{"compound": "TaNb2WO6", "space_group": "R3", "method": "PET-MAD-S 1.6 (machine-learned potential)", "remark": "doubtful: the cell is unstable against strain in DFT", "incompressibility [GPa]": 233}
{"compound": "Mg2SrS3", "space_group": "P-3m1", "method": "MACE-MPA-0 (machine-learned potential)", "incompressibility [GPa]": 63}
{"compound": "LuNi4Sn", "space_group": "Cmmm", "method": "GGA-PBEsol", "incompressibility [GPa]": 156}
{"compound": "AuRhSe2", "space_group": "R-3m", "method": "GGA-PBEsol", "incompressibility [GPa]": 98}
{"compound": "Sr2PtPd", "space_group": "Fm-3m", "method": "GGA-PBEsol", "incompressibility [GPa]": 58}
{"compound": "K2PbSe2", "space_group": "P-3m1", "method": "GGA-PBEsol", "incompressibility [GPa]": 26}
{"compound": "KNa2PO4", "space_group": "I-42m", "method": "GGA-PBEsol", "incompressibility [GPa]": 49}
{"compound": "BaSnSb2O8", "space_group": "P-3m1", "method": "SevenNet-0 (machine-learned potential)", "incompressibility [GPa]": 55}
{"compound": "ordered IrGa0.5Al0.5", "space_group": "P4/mmm", "method": "GGA-PBEsol", "incompressibility [GPa]": 247}
{"compound": "Ca3SiO5", "space_group": "P-43m", "method": "MACE-MPA-0 (machine-learned potential)", "incompressibility [GPa]": 100}
{"compound": "V2Ga3", "space_group": "C2/m", "method": "GGA-PBEsol", "incompressibility [GPa]": 138}
{"compound": "ordered Zn0.25Cd0.75S0.25Se0.5Te0.25", "space_group": "Cm", "method": "GGA-PBEsol", "incompressibility [GPa]": 53}
{"compound": "CrMoCo8", "space_group": "P4/m", "method": "PET-OMat-S (machine-learned potential)", "incompressibility [GPa]": 161}
{"compound": "rocksalt RbH", "method": "r²SCAN", "incompressibility [GPa]": 12, "experimental value": "bulk modulus = 10 GPa (powder, high-pressure X-ray diffraction)"}
{"compound": "ordered Ga0.2Al0.8P", "space_group": "I-4", "method": "GGA-PBEsol", "incompressibility [GPa]": 87}
{"compound": "SrLa2ZrO6", "space_group": "R3", "method": "GGA-PBEsol", "incompressibility [GPa]": 110}
{"compound": "Cd2Hg2Se3Te", "space_group": "P3m1", "method": "SevenNet-l3i5 (machine-learned potential)", "incompressibility [GPa]": 39}
{"compound": "SrPbP", "space_group": "P4/nmm", "method": "GGA-PBEsol", "incompressibility [GPa]": 42}
{"compound": "CsKSe", "space_group": "F-43m", "method": "GGA-PBEsol", "incompressibility [GPa]": 15}
{"compound": "Nb2Ni3RhAl6", "space_group": "I4mm", "method": "PET-OMat-S (machine-learned potential)", "incompressibility [GPa]": 158}
{"compound": "ordered Ga0.5Al0.5N", "space_group": "P3m1", "method": "GGA-PBEsol", "incompressibility [GPa]": 196}
{"compound": "Ag2CdGeTe4", "space_group": "I-4", "method": "PET-MAD-S 1.6 (machine-learned potential)", "incompressibility [GPa]": 43}
{"compound": "ZnGeSe3", "space_group": "R-3", "method": "GGA-PBEsol", "incompressibility [GPa]": 36}
{"compound": "CdZn2S2Te", "space_group": "P3m1", "method": "GGA-PBEsol", "incompressibility [GPa]": 60}
{"compound": "ZnTa2O6", "space_group": "C2", "method": "MACE-MPA-0 (machine-learned potential)", "incompressibility [GPa]": 93}
{"compound": "Lu2PdAg", "space_group": "P4/mmm", "method": "HSE03", "incompressibility [GPa]": 83}
{"compound": "RbNaZnF6", "space_group": "P312", "method": "GGA-PBEsol", "incompressibility [GPa]": 21}
{"compound": "IrPtGeSi", "space_group": "Pmc21", "method": "GGA-PBEsol", "incompressibility [GPa]": 192}
{"compound": "ZrTa3Ge2", "space_group": "Fmm2", "method": "PET-OMat-S (machine-learned potential)", "incompressibility [GPa]": 175}
{"compound": "Ba2CdO3", "space_group": "C2/c", "method": "MACE-MPA-0 (machine-learned potential)", "incompressibility [GPa]": 54}
{"compound": "RuSi", "space_group": "R-3m", "method": "GGA-PBEsol", "incompressibility [GPa]": 277}
{"compound": "Cu2SiCl6", "space_group": "R3", "method": "rVV10", "incompressibility [GPa]": 26}